Simulation summary

When RbTiF₄ in P4/mmm is calculated with r²SCAN+U, the average volume per atom is 17 A^3/atom. We ran r²SCAN on NbTcO₄ in Pc and found that its average volume per atom is 11 A^3/atom. We ran r²SCAN+U on MnNpF6 in I4/m and found that its average volume per atom is 19 A^3/atom. We ran r²SCAN on CsRb₃S₂ in P4̄m2 and found that its average volume per atom is 41 A^3/atom. We ran GGA-PBE on TaNbNi₂B₂ in Pmc2₁ and found that its average volume per atom is 11 A^3/atom. When DyMg₇ in R3̄m (nonmagnetic calculation) is calculated with GGA-PBE, the average volume per atom is 24 A^3/atom. When BaBe₂P₂ in I4/mmm is calculated with r²SCAN, the average volume per atom is 18 A^3/atom. We ran r²SCAN+U on Ca₃MnAsF₅ in P4/nmm and found that its average volume per atom is 15 A^3/atom. When NaLu2NbO6 in Pnnm is calculated with r²SCAN, the average volume per atom is 13 A^3/atom. We ran r²SCAN on HfB₂O₅ in I4₁/amd and found that its average volume per atom is 11 A^3/atom. We ran r²SCAN+U on Ba3NiTa2O9 in P-3m1 and found that its average volume per atom is 14 A^3/atom. When Ba3NiTa2O9 (P-3m1) is measured, the volume is 13.53 Å³/atom (diffraction). When Cs₅Fe₂(N₃)F₁₀ in C2/m is calculated with r²SCAN+U, the average volume per atom is 22 A^3/atom.